IF$_3$ (space group Cmc2$_1$) (strained +3% in shear between [001] and [010]) was studied in HSE06@PBE, where its calculated band gap equals 3.2 eV.

BaSc2ZrO6 (space group P4/mmm) (on the lattice of BaAl2ZrO6) was studied in HSE03, where its calculated band gap equals 2.4 eV.

A sheet of ZrVP$_2$Cl$_2$ was studied in DFT-LDA, where its calculated band gap equals 0.0 eV.

Cd$_2$ZnS$_2$Se (space group P3m1) was studied in GLLB-SC, where its calculated band gap equals 1.5 eV.

Within GW (G₀W₀@PBE), ordered AlP$_{0.5}$As$_{0.5}$ (space group R3m) ((0001)-plane biaxial strain: -2.4%) is found to have a calculated band gap of 1.8 eV.

Mg$_2$ZnO$_3$ (space group P$\bar{3}$m1) was studied in HSE06@PBE, where its calculated band gap equals 5.0 eV.

Within rSCAN, ZrNb$_2$MoN$_4$ (space group P3m1) (lattice parameters set to ZrW$_2$MoN$_4$ values) is found to have a calculated band gap of 0.0 eV.

Within DFT-LDA, perovskite-type GdRh$_3$B (-2.4% strain applied along the [001] axis) is found to have a calculated band gap of 0.0 eV. As measured, unstrained GdRh3B (Pm-3m) has a band gap of 0 eV (metallic, no gap).

Within hybrid DFT (HSE06), In4Ga2Sb3As3 (space group P-4m2) is found to have a calculated band gap of 0.0 eV.

PbSi$_4$C$_5$ (space group R3m) (-3.6% biaxial strain in (0001), no Poisson relaxation) was studied in DFT-LDA, where its calculated band gap equals 0.0 eV.

Within HSEsol, KLiTe (space group P4/nmm) ((001)-plane biaxial strain: +1.5%) is found to have a calculated band gap of 3.2 eV.

Within GW (G₀W₀@PBE), ordered In$_{0.5}$Al$_{0.5}$As$_{0.5}$Sb$_{0.5}$ (space group Pmm2) ((100)-plane biaxial strain: -0.75%) is found to have a calculated band gap of 0.5 eV.